With LDA, we obtain for tetragonal scheelite BVO (+2% uniaxial strain along [001]) a volume of 13 Å^3/atom. Experimentally, unstrained BiVO4 (Pbcn) has a volume of 13.46 Å³/atom (diffraction).
With PBEsol, we obtain for CdLiO$_{2}$Rb (#12) (+2% biaxial strain in the (001) plane) a lowest zone-centre optic mode frequency (negative when imaginary) of 50.90 cm-1, a mean electronic dielectric constant ε$_{∞}$ of 3.968 and a directionally averaged long-wavelength refractive index of 1.992.
With PBEsol, we obtain for VIr2Zn (P4/mmm) (-2% biaxial strain in the (001) plane) a lowest zone-centre optic mode frequency (negative when imaginary) of 88.05 cm-1.
With BLYP, we obtain for Sr3SeTe2 (Immm) (remark: doubtful: it includes the strain energy of another functional's geometry) a formation enthalpy of -1.9 eV/atom.
Calculations on T2-MgAl2C2 (P-3m1) with PBEsol yield a lattice thermal conductivity at 300 K, averaged over x, y and z of 18.60 W/mK, a lattice contribution to the thermal conductivity normal to the c axis at 300 K of 20.63 W/mK, a lattice thermal conductivity κ$_{L}$ along c at 300 K of 14.55 W/mK and a κ$_{l}$,avg (300 K, no isotope scattering) of 19.11 W/mK.
With PET-MAD-S 1.6 (machine-learned potential), we obtain for C$_{4}$Si$_{3}$Zr (#115) (remark: without LO-TO splitting) a highest-frequency Γ mode without LO–TO splitting of 855 cm-1.
With LDA, we obtain for TaTiMoS6 (P3m1) (remark: doubtful: it includes the strain energy of another functional's geometry) a formation enthalpy of -1.2 eV/atom.
With r²SCAN0, we obtain for Hf$_{2}$O$_{8}$SiSn (#65) a calculated lowest direct bandgap of 4.819 eV.
With rSCAN, we obtain for CMo$_{3}$N$_{3}$Zr (#38) (on the lattice of ZrNb3CN3) an average DOS within approximately ±0.2 eV of the Fermi level of 0.615 states/eV per atom.
With HSE06, we obtain for BaCaSe$_{4}$Sr$_{2}$ (#10) (-1% uniaxial strain along [100]) (remark: without LO-TO splitting) a highest-frequency Γ mode without LO–TO splitting of 187 cm-1.
Calculations on Mo4GeSi7 (Pmm2) with PBEsol yield a lowest zone-centre optic mode frequency (negative when imaginary) of 168.0 cm-1, an e-ph coupling constant of 0.098 and an electron mean free path at 300 K of 32.78 nm.
Calculations on N$_{6}$Ti$_{5}$Zr (#164) with PBEsol yield an average DOS within approximately ±0.4 eV of the Fermi level of 0.383 states/eV per atom, a G$_{VRH}$ of 193.8 GPa, a Hill-averaged Young's modulus of 475.9 GPa, an elastic tensor component C$_{11}$ of 534.0 GPa, an elastic tensor component C$_{12}$ of 145.8 GPa and an elastic tensor component C$_{13}$ of 189.3 GPa.